DFT results

When Cs6AgSbTe (space group P-6) is calculated with r²SCAN+rVV10, the magnetic moment is 0.00 μB/atom. When CuMoCl4 (space group P21/c) is calculated with r²SCAN+U+rVV10, the largest atomic moment is 2.16 μB, the magnetisation is 0.00 T and the lead of parallel spins over the best other order is -1 meV per magnetic atom. We ran r²SCAN+rVV10 on KGeCl3 (space group P212121) and found that its calculated least direct gap is 4.15 eV. When TlReO4 (P21/c) is measured, the volume is 18.22 Å³/atom (diffraction). When scheelite-type thallous perrhenate is calculated with r²SCAN, the volume is 18.2 Å³/atom. When tantalum osmium boride (Ta8Os3B6) (space group Cmmm, No. 65) is calculated with PBE, the volume is 12.7 Å³/atom. When tristrontium diphosphide (space group P-3m1, No. 164) is calculated with LAK, the volume is 32.4 Å³/atom. We ran PBEsol+DMFT at 600 K with a fixed double counting, paramagnetic on Co2Ni2PtBe intermetallic (space group P4/mmm, No. 123) (double counting: fixed, kelvin: 600) and found that its paramagnet's gap by DMFT is 0.0 eV, its mass enhancement by DMFT is 2.9, its electronic heat capacity coefficient γ by DMFT, per formula unit is 102.5 mJ/(mol K²), its paramagnet's largest lasting local moment along one axis by DMFT is 1.3 μB and its largest instantaneous local moment along one axis by DMFT is 1.78 μB. When Hf2RhAuSn2 intermetallic (space group P-4m2, No. 115) is calculated with r²SCAN, the calculated least direct gap is 0.71 eV. We ran r²SCAN+rVV10 on TlIrTeCl2 (space group Pnma, No. 62) and found that its magnetic moment is 0.00 μB/atom. We ran r²SCAN+U+rVV10 on cadmium manganese tungsten iodide (CdMnWI7) (space group C2, No. 5) and found that its lead of parallel spins over the best other order is -83 meV per magnetic atom. Measurements on Ba2B5O9Cl (Pnn2) find a density of 3.75 g/cm³ (Eu-doped). We ran r²SCAN on Ba2B5O9Cl (space group Cc, No. 9) and found that its density is 3.69 g/cm³, its energy above competing phases is 35 meV/atom and its cohesive energy is 6.47 eV/atom. When TiFeCoSn (space group R-3m) is calculated with r²SCAN, the largest atomic moment is 1.82 μB, the magnetisation is 0.00 T, the size of the spin polarisation at Fermi level is 0.0 % and the lead of parallel spins over the best other order is -57 meV per magnetic atom. When YOCl (P4/nmm) is measured, the volume is 16.75 Å³/atom (diffraction). When rhombohedral yttrium oxide chloride is calculated with r²SCAN+D4, the volume is 19.4 Å³/atom. We ran HSE06 on Lu2GeMoO8 (space group I-4, No. 82) and found that its calculated least direct gap is 3.93 eV. When PtBS (space group P21/c, No. 14) is calculated with r²SCAN, the density is 9.73 g/cm³ and the cohesive energy is 5.27 eV/atom. When orthorhombic barium dihydride is calculated with G₀W₀@HSE06, the least direct gap by G0W0 from HSE06 is 5.69 eV and the excess of the least direct gap over the band gap by G0W0 from HSE06 is 0.60 eV.